| crystal | symmetry | case | theory | remark | K_0 [GPa] | expt. |
|---|---|---|---|---|---|---|
| cubic Mg₄SnN₄ | P-43m | - | DFT-PBE | - | 109 | - |
| trigonal Ti₃Mo₃C₂O₄ | P-3m1 | - | PET-OMAD-S (machine-learned potential) | - | 257 | - |
| monoclinic ZrSiC₂ | Cm | - | PET-MAD-S 1.6 (machine-learned potential) | - | 179 | - |
| monoclinic ScVAlAs | Pm | - | PET-OMat-S (machine-learned potential) | - | 97 | - |
| tetragonal ZrHfN₂ | P4/mmm | - | DFT (LDA) | - | 293 | - |
| trigonal HgZnSe₂ | P3m1 | - | MACE-MPA-0 (machine-learned potential) | - | 46 | - |
| hexagonal WN | P-6m2 | with the lattice vectors of NbN | DFT-PBEsol | - | 321 | unstrained WN (P-6m2): bulk modulus = 383 GPa |
| orthorhombic TiMo₂ReS₈ | Imm2 | - | GFN1-xTB (tight binding) | doubtful: it relaxed to a cell whose proportions differ from the given one's by over 8% | 52 | - |
| B2 MgAg | - | - | DFT-PBEsol | - | 73 | bulk modulus = 66.2 GPa (beta', single crystal, 250 K, from single-crystal elastic constants) |
| monoclinic In₃Cu₅O₄ | C2/m | - | MACE-MPA-0 (machine-learned potential) | - | 58 | - |
| Heusler Co₂MnSi | - | - | DFT-PBE | - | 221 | - |
| rhombohedral ScBi₂TiO₆ | R3 | - | PET-OMat-S (machine-learned potential) | - | 112 | - |
| FeAu7 | I4/mmm | - | EAM (force field) | - | 178 | - |
| hexagonal GaAs | P6₃/mmc | - | DFT-PBEsol | - | 82 | GaAs (cubic, F-43m): bulk modulus = 75 GPa |
| tetragonal CSi₇ | I-42m | - | DFT-PBE | - | 108 | - |
| rhombohedral PtCu₆ | R-3m | - | PET-OMat-S (machine-learned potential) | - | 154 | - |
| monoclinic Hf₃ZrS₆Se₂ | Pm | - | PET-MAD-S 1.6+D3(BJ) (machine-learned potential) | - | 35 | - |
| tetragonal Sr₂ScNbO₆ | P4/mmm | - | PET-OMAD-S (machine-learned potential) | - | 153 | - |
| trigonal CdHgZnSe₃ | P3m1 | - | MACE-MPA-0 (machine-learned potential) | - | 43 | - |
| hexagonal Ba₃SeTe₂ | P-6m2 | - | PET-OMat-S (machine-learned potential) | - | 29 | - |
| NaBaF3 | Pm-3m | - | DFT-PBEsol | - | 62 | - |
| hexagonal W₂SeTe₃ | P-6m2 | P3m1 ordering, 15% unlike pairs | PET-OMat-S+D3(BJ) (machine-learned potential) | - | 50 | - |
| cubic LiIn₃ | Pm-3m | - | MACE-MPA-0 (machine-learned potential) | - | 36 | - |
| trigonal ZnHgSeTe | P3m1 | - | Stillinger-Weber (force field) | - | 53 | - |
| Sn5Si3 | P3m1 | - | PET-OMAD-S (machine-learned potential) | - | 51 | - |
| trigonal YAlN₂ | P3m1 | - | PET-OMat-S (machine-learned potential) | - | 129 | - |
| monoclinic PtNi₃GeSi₃ | Pm | - | PET-OMat-S (machine-learned potential) | - | 157 | - |
| 2H-InAs | - | - | AM05 | - | 54 | InAs (F-43m): bulk modulus = 57.9 GPa (from measured elastic constants) |
| In2Ga3P5 | R3m | - | GFN1-xTB (tight binding) | - | 71 | - |
| trigonal InTlBi₂ | P3m1 | - | SevenNet-l3i5 (machine-learned potential) | - | 26 | - |
| PbCdTe2 | R-3m | - | revPBE | - | 39 | - |
| trigonal Ga₂AlP₃ | P3m1 | with the lattice vectors of Ga₂AlAs₃ | DFT-PBE | - | 42 | - |